Calculated properties

Calculations on InTe (space group Fm-3m, No. 225) with r²SCANh (remark: the same as its TO mode, since it is a metal in this method) yield a zone-centre longitudinal optic mode frequency of 80.9 cm-1.

With r²SCAN+D3, we obtain for L12 PdAu3 (space group Pm-3m) a volume per atom of 16.5 Å³ per atom.

When Rb4Ge(P2Se6)2 (Pca21) is measured, the volume is 30.18 Å³/atom (293 K, diffraction). Calculations on Rb4Ge(P2Se6)2 (space group Pca2_1, No. 29) with GGA-PBEsol yield a volume per atom of 29.7 Å³ per atom.

In experiments on Dy4GaSbS9 (Aea2), a = 13.476, b = 13.81, c = 14.011 Å (293 K, diffraction, on the paper's own axes). Calculations on Dy4GaSbS9 (space group Aea2, No. 41) with GGA-PBEsol yield a unit-cell edge length a of 13.343 Å, a lattice parameter b of 13.609 Å and a c lattice constant of 13.902 Å.

Experimentally, LaGaO3 (Pnma) has a volume of 11.78 Å³/atom (diffraction). Calculations on orthorhombic LaGaO3 (space group Pnma, No. 62) with HSE06+D3 yield a volume per atom of 11.5 Å³ per atom.

As measured, Bi2S3 (Pnma) has a formation enthalpy of -143.1 kJ/mol (298 K, tabulated standard enthalpy of formation). With GGA-PBE, we obtain for bismuthinite (Bi2S3) (space group Pnma, No. 62) a formation energy from the elements of -0.36 eV atom⁻¹.

Experiment gives Ca12Al14O33 (I-43d) a band gap of 7.0 eV (stoichiometric insulating C12A7, approximate). Calculations on Ca12Al14O33 (space group I-4) (on the r2SCAN structure) with DD-r²SCANH yield a calculated smallest valence-to-conduction band separation at the same k-point of 4.93 eV.

In experiments on BaS (Fm-3m), the band gap is 3.78 eV. Calculations on B1 BaS with PBE+D3 yield a calculated energy gap of 2.19 eV.

Calculations on LiCu3TiS4 (space group P-43m, No. 215) with vdW-DF2 yield a volume per atom of 20.1 Å³ per atom.

Calculations on CaSi2B2O8 (space group Pnma) with HSE06+D3 yield a calculated smallest valence-to-conduction band separation at the same k-point of 7.78 eV.

Measurements on Cs2ZnGe3Se8 (P212121) find a volume of 30.14 Å³/atom (293 K, diffraction). With BLYP, we obtain for Cs2ZnGe3Se8 (space group P2_12_12_1, No. 19) (remark: it relaxed far from the starting structure) a volume per atom of 38.5 Å³ per atom.

Calculations on L12 PdCu3 (space group Pm-3m, No. 221) with r²SCAN+D3 yield a formation energy from the elements of -0.10 eV atom⁻¹.

Experiment gives GdRh (Pm-3m) a volume of 20.27 Å³/atom (diffraction). With optB86b-vdW, we obtain for B2 GdRh a volume per atom of 20.2 Å³ per atom.

When Cu2ZnGeSe4 (phase not stated) is measured, the band gap is 1.63 eV (direct). Calculations on stannite Cu2ZnGeSe4 (at the r²SCAN equilibrium geometry) with HSE06 with spin-orbit coupling yield a calculated energy gap of 0.72 eV.

Measurements on LiB3O5 (Pna21) find a band gap of 7.78 eV (298 K, direct). Calculations on LBO (LiB3O5) (space group Pna2_1, No. 33) (at the r²SCAN equilibrium geometry) with G0W0 and the Bethe-Salpeter equation, for the lowest exciton, which may be dark or indirect yield a calculated optical energy gap of 8.57 eV.

In experiments on PrH2 (Fm-3m), the volume is 13.99 Å³/atom (diffraction). Calculations on PrH2 (space group Fm-3m) with revTPSS yield a volume per atom of 14.1 Å³ per atom.